Calculated properties

Measurements on AlSiP3 (Pnma) find a volume of 17.61 Å³/atom (diffraction). According to SOGGA, orthorhombic AlSiP3 (Pnma, #62) has a V/N of 17.3 Å^3/atom.

According to r²SCAN-L, a neutral Cr vacancy in tetragonal Ta4WCr (P4/mmm, #123) (24-atom cell, chemical potentials of the pure elements) (remark: doubtful: it includes the strain energy of another functional's geometry) has a ΔE_f of 2.18 eV.

At the PBEsol level, orthorhombic Ti2NbFe (Cmmm, #65) shows a calculated bandgap energy of 0.00 eV.

According to PET-OMat-S+D3(BJ) (machine-learned potential), a neutral Cu-on-Si antisite in BaCuSi2O6 (I4/mmm) (40-atom cell, from the pure elements) has a ΔE_f of 8.41 eV.

According to HSE06, orthorhombic Ba2Sr3Pd(100) surface (Immm, #71) (8.8 Å thick film) has a calculated bandgap energy of 0.00 eV.

At the LDA level, trigonal CaBi2O6(11-20) surface (P-31m, #162) (5.5 Å thick film) (remark: doubtful: it includes the strain energy of another functional's geometry) shows a surface energy of 1.23 J m⁻².

According to optB88-vdW, ZnGeSbP (I212121) has a K_0 of 54 GPa.

According to PBEsol, neutral N in an interstitial position in orthorhombic ZrFe12 (Immm, #71) (iron-rich, 26 atoms/cell) (remark: doubtful: it relaxed to a cell whose proportions differ from the given one's by over 8%) has a ΔE_f of -1.29 eV.

At the HSE06 level, Al substituting for Ga in CaPtPdGa2 (I-4m2) (1 in 10) shows a DOS near E_F (about ±0.4 eV) of 0.413 states/eV per atom.

According to MS0, Sb6STe8 (Cm) has an electron effective mass m* of 0.17 m_e.

According to PBEsol, rhombohedral Ba3CaPd (R-3m, #166) has a DOS near E_F (about ±0.4 eV) of 0.903 states/eV per atom.

At the r²SCAN+rVV10+SOC level, a two-dimensional crystal of tetragonal FeWO4Cl (P4/nmm, #129) (number of layers: 1) (remark: not the ground state) shows a CBM depth below vacuum of 6.44 eV.

According to r2SCAN, Al replacing Sc (site 1 of 2) in orthorhombic YSc2N3 (Pmmn, #59) (substitution level 1/8) has a cell length a of 3.237 angstrom, a b of 4.651 angstrom, a unit-cell edge length c of 9.772 angstrom, an average bond length at the dopant site (6 nearest neighbors) of 2.215 angstrom and a relative change in volume per atom of -1.828 %.

At the HSE06 level, a neutral Pt-on-Al antisite (next to 6 Al and 8 Ni) in PtNi5Al6 (Pmmm) (24-atom cell, from the pure elements) (remark: doubtful: it includes the strain energy of another functional's geometry) shows a ΔE_f of 0.52 eV.

At the HISS+SOC level, a film with its surfaces parallel to the (001) planes of ZrAgAl (about 11 Å thick, orientation given in the ordered crystal's axes, with copper in place of the outermost silver) shows a workfunction of 3.78 eV.

At the SevenNet-l3i5 (machine-learned potential) level, rhombohedral MgNi4Ga3(10-10) surface (R-3m, #166) (3.6 Å thick film) shows a surface energy of 1.18 J m⁻².

According to r2SCAN, orthorhombic Ti2NbSn (Ama2, #40) has a cell length a of 5.298 angstrom, a b of 7.441 angstrom, a unit-cell edge length c of 7.357 angstrom, a crystal density of 7.039 g/cm^3, a ⟨d_NN⟩ of 2.679 angstrom and a shortest nearest-neighbor distance of 2.590 angstrom.

According to MACE-MPA-0 (machine-learned potential), tetragonal TiAgAuGa (P4/nmm, #129) has a ΔE_f of -0.16 eV per atom.

At the BEEF-vdW level, Nb replacing vanadium in cubic VMnCoSi (F-43m, #216) (substitution level 1/8) shows a DOS near E_F (about ±0.4 eV) of 0.755 states/eV per atom, a spin polarisation of the electronic states near the Fermi level of 58.34 %, a M_tot per cell of 7.704 μB and a largest local spin magnetic moment μ_spin of 0.706 μB.

At the r²SCAN+D3(BJ)-ATM+SOC level, monoclinic Au3Ag2Zn2(001) surface (C2/m, #12) (18.9 Å thick film) shows a DOS near E_F (about ±0.2 eV) of 0.302 states/eV per atom.

At the HSE06 level, trigonal Co3PtNi2(11-20) surface (P3m1, #156) (6.4 Å thick film) shows a largest local spin magnetic moment μ_spin of 2.360 μB.

According to r2SCAN, the (010) surface of Sc3TeSe (P21/m) (3.9 Å film) has a workfunction of 3.20 eV.

According to PBEsol, trigonal LaAl2C2 (P-3m1, #164) has a V/N of 13.8 Å^3/atom.

At the r2SCAN level, Fe replacing vanadium (site 2 of 4) in trigonal ZrNb3V8 (P3m1, #156) (substitution level 1/24) shows a cell length a of 5.144 angstrom, a unit-cell edge length c of 8.011 angstrom, an average bond length at the dopant site (6 nearest neighbors) of 2.479 angstrom and a relative change in volume per atom of -0.602 %.

At the HSE06 level, In replacing Ge in tetragonal SnGe4SiN8 (I-4, #82) (substitution level 1/8) shows a calculated widest gap in the density of states around E_F of 1.324 eV, a calculated energy of the lowest unoccupied state relative to the highest occupied state of 1.321 eV, a M_tot per cell of 1 μB and a largest local spin magnetic moment μ_spin of 0.489 μB.

At the r²SCAN+SOC level, monoclinic Hf3Ti2TaN6 (C2/m, #12) (remark: doubtful: it includes the strain energy of another functional's geometry) shows a ΔE_f of -1.75 eV per atom.

At the PBEsol level, cubic Fr2TlRhF6 (Fm-3m, #225) shows an electron effective mass m* of 0.94 m_e.

According to PBEsol, hexagonal MoRu2Co (P-6m2, #187) has a lowest zone-centre optic mode frequency (negative when imaginary) of 103.3 1/cm.

At the PBEsol level, the (100) surface of ZrTi3N4 (I4/mmm) (10.8 Å film) shows a workfunction of 2.73 eV.

According to PBEsol, monoclinic Ga2Ge2O7(010) surface (P2_1/c, #14) (9.7 Å thick film) has a CBM depth below vacuum of 5.87 eV.

At the HSE06 level, Se replacing Mg in antifluorite dimagnesium carbide (substitution level 1/32) shows a calculated widest gap in the density of states around E_F of 1.147 eV and a calculated energy of the lowest unoccupied state relative to the highest occupied state of 1.147 eV.

At the SCAN+rVV10 level, monoclinic Mo4ReS9Te (Cm, #8) shows a DOS near E_F (about ±0.4 eV) of 0.393 states/eV per atom, a spin polarisation of the electronic states near the Fermi level of 4.58 % and a largest local spin magnetic moment μ_spin of 0.417 μB.